DFT results

Compound; Space group; Case; Theory; Remark; Result; experiment
(11-20)-oriented rhombohedral ScGaO₃ surface; R3c; 10.5 Å film; DFT (PBE); -; electron affinity 4.14 eV; -
VCrP2Se8; C2; sheet, 2 layers; rVV10; -; cleavage energy 0.37 J/m²; -
(100)-oriented orthorhombic ordered ZnSe₀.₆Te₀.₄ surface; Imm2; 4.1 Å film; HSE06@PBE; -; calculated smallest direct gap 3.320 eV; -
tetragonal ordered Zn₀.₅Cd₀.₅SiBi₂; I-4; -; PW91; -; calculated band gap 0.00 eV; -
cubic Si₄GeC₃; P-43m; Sn_Si, 1 in 16; DFT (PBE); doubtful; density of states within about 0.4 eV of the Fermi level 0.115 states/eV per atom; -
TaIrTe₄; -; Nb_Ta in a sheet, 25% Nb; r2SCAN meta-GGA; -; electron affinity 4.54 eV; -
(100)-oriented tetragonal LaNiBP surface; P4/nmm; 6.0 Å film; DFT (PBEsol); -; "mean distance to the nearest neighbour 2.133 Å; distance between the film's outermost nuclei 4.505 Å; shortest distance between two atoms 1.862 Å"; -
(010)-oriented orthorhombic ordered Hf₀.₅Ti₀.₅Si surface; Pmc2₁; 15.4 Å film; DFT (PBE); -; surface energy 2.36 J/m²; -
trigonal Mn₃Se₂Te; P-3m1; Bi_Te, 1 in 6; MACE-MPA-0 (machine-learned potential); -; substitution energy 1.03 eV; -
(110)-oriented tetragonal Li₂ClF surface; P4/mmm; 16.5 Å film; DFT (PBEsol); -; electron affinity 1.22 eV; -
orthorhombic Mg₅Al₃; Amm2; -; MACE-MPA-0 (machine-learned potential); -; "transverse speed of sound in a polycrystal 2.897 km/s; elastic Debye temperature 355.8 K"; -
monoclinic NaLaHfZrO₆; Cm; -; r2SCAN meta-GGA; -; "density 6.574 g/cm³; mean distance to the nearest neighbour 2.135 Å; lattice constant a 9.876 Å; lattice constant b 5.776 Å; lattice constant c 5.728 Å; β of the conventional cell 125.3 °"; -
B2 RuSi; -; -; DFT-LDA; doubtful; density of states within about 0.2 eV of the Fermi level 0.135 states/eV per atom; -
tetragonal GdRu₂Si₂; I4/mmm; Au_Ru, 25% Au; LAK; -; "density of states within about 0.4 eV of the Fermi level 0.421 states/eV per atom; spin polarisation near the Fermi level -0.64 %; net spin moment of the cell 14.23 μB; largest spin moment on one atom 6.764 μB"; -
Cu3Sn; P63/mmc; neutral Cu vacancy, 24-atom cell, Sn-rich; MACE-MPA-0 (machine-learned potential); -; formation energy 0.31 eV; -
tetragonal ordered NaReAs₀.₅P₀.₅; P4mm; Te_P, under +3% of biaxial strain in the (001) plane, 1 in 4; DFT-LDA; doubtful: it includes the strain energy of another functional's geometry; substitution energy 0.84 eV; -
VSnSe₂S₂; -; 2D slab; MACE-MPA-0 (machine-learned potential); doubtful: the cell and its end members may not have kept one structure; energy of mixing from VSnSe4 and VSnS4 as such sheets -2.708 meV/atom; -
orthorhombic Y₂PF₃; Cmmm; C_P, 1 in 4; vdW-DF-C09; -; "net spin moment of the cell 1 μB; largest spin moment on one atom 0.808 μB"; -
Al; Fm-3m; (001) surface, 4.0 Å film; DFT-LDA; -; work function 4.60 eV; work function 4.41 eV (fcc, (001) face)
InAlO3; R3c; Si substituting for Al, 1 in 8; PBEsol+D3(BJ); doubtful: it includes the strain energy of another functional's geometry; substitution energy 2.04 eV; -
Sn2SiGe3; Imm2; (100) surface, 8.3 Å film, hydrogen-capped; DFT (PBE); doubtful: it includes the strain energy of another functional's geometry; surface energy relative to the bulk and H2 molecules 0.319 J/m²; -
orthorhombic AlGa₅As₂Sb₄; C222; -; DFT-LDA; -; "density 5.405 g/cm³; mean distance to the nearest neighbour 2.544 Å; lattice constant a 5.919 Å; lattice constant b 17.76 Å; lattice constant c 5.919 Å; mean distance from Ga to its 4 nearest neighbours 2.555 Å"; -
orthorhombic Ti₂NbVGe₈; C222; -; rev-vdW-DF2; doubtful: it includes the strain energy of another functional's geometry; energy of mixing from TiVGe4 and TiNbGe4 in the F222 structure 0.223 meV/atom; -
Si2CO2; I-4m2; sheet, 3 layers; PBE+D3(BJ); -; cleavage energy 0.39 J/m²; -
monoclinic Bi₃AsSb₄Se₆Te₆; Pm; -; PET-OMat-S (machine-learned potential); doubtful: it includes the strain energy of another functional's geometry; energy of mixing from Bi2Sb2Se3Te3 and As2Sb2Se3Te3 in the Cm structure 8.026 meV/atom; -
TiO2(B); C2/m; (110) surface, 10.7 Å film; HSE06 hybrid DFT; -; calculated band gap 4.34 eV; TiO2 (TiO2 (B), C2/m): band gap 3.0 eV (n-type)
triclinic ordered InTe₀.₅Se₀.₅; P1; V_Te× (site 2 of 4), 32-atom cell; r2SCAN+rVV10; doubtful: it relaxed to a cell whose proportions differ from the given one's by over 8%; "calculated widest gap near the Fermi level 0.949 eV; calculated gap between filled and empty levels 0.949 eV"; -
cubic Zr₄CN₃; Pm-3m; V_C×, 32-atom cell, from the pure elements; DFT (PBEsol); doubtful; formation energy 1.24 eV; -
NaCaHSiO4; P21; -; DFT (PBE); -; volume 11.9 Å³ per atom; volume 11.62 Å³/atom (diffraction)
ScAl3O6; R3; Zr substituting for Sc, 1 in 4; LAK; -; "net spin moment of the cell 1 μB; largest spin moment on one atom 0.544 μB"; -
monoclinic ZnIn₂Te₃Se; Cm; -; r2SCAN meta-GGA; -; volume 32.8 Å³ per atom; -
(11-20)-oriented rhombohedral ordered Sn₀.₅Ge₀.₂₅Si₀.₂₅ surface; R3m; 6.4 Å film, hydrogen-capped; DFT (PBEsol); -; "distance between the film's outermost nuclei other than H 4.555 Å; shortest distance between two atoms other than H 2.414 Å"; -